Simulation summary

Task: estimate the PBEsol result for Rb2AgInBr4 (#10).
Answer: bulk modulus 17 GPa

Q: What does HSE06 give for K3RbGe2As4 (#8) (-1% axial strain in the [100] direction)?
A: The theoretical energy gap is 1.61 eV.

Task: estimate the HSE06 result for Ti2IrSi5 (#21) (remark: doubtful: it includes the strain energy of another functional's geometry).
Answer: enthalpy of formation -0.53 eV/atom

Q: What does PBEsol give for Ga2Te5 (digallium pentatelluride) (#87) (+2.4% [001]/[110] shear strain) (remark: doubtful)?
A: The static dielectric constant ε0 is 25.4.

Task: estimate the SCAN result for ScRh2Si2 (#139).
Answer: enthalpy of formation -1.15 eV/atom

Q: What does r²SCAN give for Zn2GeSiN4 (#121) (-3% axial strain in the [001] direction)?
A: The ΔE vs. the undeformed cell is 6.304 meV/atom and the σ (uniaxial, tension positive) is -5.983 GPa.

Task: estimate the r2SCAN0 result for ordered Sc0.75In0.25N (#139).
Answer: theoretical min. direct gap 2.791 eV

Q: What does r²SCAN give for NaYRuH6 (F-43m) (-1.6% biaxial strain in the (111) plane)?
A: The theoretical energy gap is 2.95 eV.

Task: estimate the MS1 result for Ge (germanium).
Answer: atomic volume 22.9 Å³ per atom
Experimentally, it has a volume of 22.63 Å³/atom (298 K, diffraction).

Task: estimate the PBEsol result for Ge2Sn7C (#160).
Answer: DOS within ~0.2 eV of EF 0.196 states/eV per atom

Q: What does PBEsol give for Mn2FeC6As6 (#162)?
A: The atomic volume is 19.5 Å³ per atom.

Q: What does r²SCAN give for HgTe (mercury telluride) (#136)?
A: The enthalpy of formation is -0.15 eV/atom.
Measurements on HgTe (F-43m) find a formation enthalpy of -7.6 kcal/mol (298 K).